Calculated properties

| Compound | Symmetry | System | Theory | Result | experiment |
|---|---|---|---|---|---|
| AlN | Fm-3m | - | r2SCAN+SOC | volume 8.2 A^3/atom | AlN (P63mc): volume = 10.43 Å³/atom (diffraction) |
| ZrHf2SSe5 | P3m1 | under uniaxial strain of +1% in the [0001] direction | rVV10 | calculated energy gap 0.34 eV | - |